orthorhombic SiO2 in Ima2, #46 ((100) biaxial strain, ε = +1.5%) was studied in r²SCAN, where its computed direct gap Eg,dir equals 6.626 eV. Experimentally, unstrained SiO2 (P42/mnm) has an optical gap of 8.75 eV (single crystal, 290 K, optical absorption threshold).
tetragonal Zn4HgAs3 in P4/mmm, #123 was studied in PW91, where its average DOS within approximately ±0.2 eV of the Fermi level equals 0.292 states/eV per atom.
PdAu in R-3m (+0.8% biaxial strain in the (0001) plane) was studied in GGA-PBE, where its volume equals 16.9 Å³/atom.
A two-dimensional crystal of ReWNbS6 (+2.4% in-plane biaxial strain) was studied in HSE06@PBE, where its ionization potential equals 5.79 eV.
Within GGA-PBEsol, orthorhombic CuLaRbO3 in Imm2, #44 (under 2 GPa pressure) is found to have a volume of 14.9 Å³/atom.
Within HSE06@PBE, hexagonal HfSiC2 in P63mc, #186 (+3% [11-20] uniaxial strain) is found to have a computed direct gap Eg,dir of 2.048 eV.
Within LDA, tetragonal ZrNbO4 in P4/mmm, #123 (+3.6% strain along the [110] axis, no transverse cell relaxation) is found to have an average DOS within approximately ±0.2 eV of the Fermi level of 0.715 states/eV per atom.
Within r2SCAN+rVV10, alpha′-FeCo is found to have a net spin moment of 2.41 μ_B/atom. As measured, it has a saturation moment per atom of 2.4 μB (nearly complete atomic order).
InGa2Sb2As in P3m1 (at 6 GPa) was studied in r2SCAN+D3(BJ), where its hole effective mass mh* harmonically averaged over directions equals 0.112 m0.
Within GGA-PBEsol, monoclinic ordered Hf0.25Ti0.75Si in Pm, #6 (+2.4% strain along the [001] axis, no transverse cell relaxation) is found to have an average DOS within approximately ±0.2 eV of the Fermi level of 0.306 states/eV per atom, a strain energy of 5.884 meV/atom and an applied uniaxial stress (σ > 0 for tension) of 5.328 GPa.
Within GGA-PBEsol, CuZnAs in F-43m (-2% biaxial strain in the (001) plane) is found to have an average DOS within approximately ±0.2 eV of the Fermi level of 0.125 states/eV per atom, a strain energy of 2.384 meV/atom and a half-trace of the in-plane stress tensor (compression negative) of -1.192 GPa.
Within GGA-PBEsol, orthorhombic TiCdO3 in Pnma, #62 is found to have a crystal density of 6.324 g cm⁻³, a ⟨dNN⟩ of 2.021 angstrom, a lattice parameter along the a axis of 5.420 angstrom, a unit cell dimension b of 7.618 angstrom, a unit cell dimension c of 5.298 angstrom and a minimum Cd–neighbor distance d_min of 2.249 angstrom. As measured, it has a density of 6.5 g/cm³ (orthorhombic, 298 K) and a = 5.422, b = 7.619, c = 5.307 Å (300 K, high-resolution neutron powder diffraction, on the paper's own axes).
triclinic AlMnO3 in P-1, #2 ((001) biaxial strain, ε = -2.4%) was studied in GGA-PBE, where its largest atomic spin magnetic moment equals 3.483 μ_B, its strain energy equals 13.90 meV/atom and its half-trace of the in-plane stress tensor (compression negative) equals -9.507 GPa.
orthorhombic ordered Mg0.4Zn0.6O in Imm2, #44 was studied in MACE-MPA-0+D3(BJ) (machine-learned potential), where its formation energy equals -2.07 eV/atom.
Within GGA-PBE, tetragonal ordered NaCl0.8I0.2 in P4/mmm, #123 is found to have a volume of 26.4 Å³/atom.
trigonal Al2GaN3 in P3m1, #156 ((10-10) biaxial strain, ε = +1.5%) was studied in GW (G0W0 from PBE), where its computed band-gap energy equals 4.02 eV. In experiments on Al2GaN3 (alloy, P63mc), the band gap is 4.87 eV (film, optical transmittance and reflectance).
Within GGA-PBE, orthorhombic CrMnLu2C4 in Pmmn, #59 is found to have a largest atomic spin magnetic moment of 1.990 μ_B.
Within HSE06@PBE, monoclinic HfGeSi4N8 in Pm, #6 (+2.25% [010] uniaxial strain) is found to have a computed direct gap Eg,dir of 4.305 eV.
Within PW91, a two-dimensional crystal of ordered SnS1.25Se0.75 (+1% in-plane uniaxial strain perpendicular to the shortest lattice vector, other dimensions fixed) (remark: doubtful) is found to have a conduction band minimum below the vacuum level of 5.15 eV.
monoclinic ordered Sn0.0625Ge0.1875Si0.75 in Cm, #8 was studied in r²SCAN (remark: doubtful: it includes the strain energy of another functional's geometry), where its formation energy equals 0.04 eV/atom.
Within GGA-PBE, hexagonal Al2PCl in P-6m2, #187 is found to have a computed band-gap energy of 0.79 eV.
rhombohedral NbHf3N4 in R-3m, #166 was studied in GGA-PBE, where its average DOS within approximately ±0.2 eV of the Fermi level equals 0.342 states/eV per atom.
Within GGA-PBEsol, cubic Mg3P in Pm-3m, #221 (remark: without LO-TO splitting) is found to have a highest-frequency Γ mode without LO–TO splitting of 301 cm^-1.
orthorhombic MgAg2GeS4 in Aem2, #39 was studied in MACE-MPA-0+D3(BJ) (machine-learned potential), where its formation energy equals -0.59 eV/atom.
Within CHGNet 0.3.0 (machine-learned potential), rhombohedral WTi3Pb3O12 in R3, #146 (remark: without LO-TO splitting) is found to have a highest-frequency Γ mode without LO–TO splitting of 788 cm^-1.
Ca4NSbBr2 in I-4m2 was studied in GLLB-SC, where its electron effective mass m* equals 0.45 m0.
Within GGA-PBEsol, rhombohedral BiSb in R3m, #160 is found to have a min. optical phonon freq. at Γ (imag. as negative) of 77.11 cm^-1.
orthorhombic Sr2SbCoO5 in Ima2, #46 was studied in PBE+U, where its volume equals 15.4 Å³/atom.
BaTiO3 in C2221 was studied in rigid-ion Morse (force field) (remark: doubtful), where its volume equals 13.3 Å³/atom. When BaTiO3 (R3m) is measured, the volume is 12.84 Å³/atom (diffraction).
Within PW91, Sn3Ge5 in P3m1 (+0.75% uniaxial strain along [11-20]) is found to have an average DOS within approximately ±0.2 eV of the Fermi level of 0.119 states/eV per atom.
cubic NiO in F-43m, #216 was studied in GGA-PBE, where its net spin moment equals 0.85 μ_B/atom.
Within rVV10, monoclinic PbSnSeTe in Pm, #6 is found to have a volume of 32.6 Å³/atom.